According to r²SCAN, Na3SrTa4O12 [Im-3] has a volume of 12.1 Å³ per atom. According to r²SCAN, ThZr2GeO8 [C2, monoclinic] has a volume of 12.3 Å³ per atom. According to r²SCAN, vanadyl phosphate [P4/nmm, tetragonal] has a volume of 11.8 Å³ per atom. In experiments on VO(PO4) (Pnma), the volume is 11.87 Å³/atom (diffraction). At the r²SCAN level, YMg(CN2)N [R3m] shows a volume of 12.7 Å³ per atom. According to HSE, HfZrTa2O9 [Pm, monoclinic] has a volume of 14.0 Å³ per atom. According to r²SCAN+rVV10, SbSe [Cmce] has a volume of 27.8 Å³ per atom. At the r²SCAN level, ordered Mg0.5Cd0.5P2 [Pc, monoclinic] shows a volume of 23.2 Å³ per atom. According to r²SCAN+rVV10, Ti5NbSb2 [P-4m2, tetragonal] has a volume of 17.8 Å³ per atom.